Calculated properties

Experimentally, unstrained MgSiP2 (chalcopyrite, I-42d) has a band gap of 2.34 eV (UV-vis-NIR transmittance). Calculations on chalcopyrite MgSiP2 (I-42d) (+2.25% shear strain between [100] and [001]) with HSE06 yield a calculated band-gap energy of 1.97 eV.

With HSE12s, we obtain for FeNb2 (P-3m1) a calculated band-gap energy of 0.00 eV.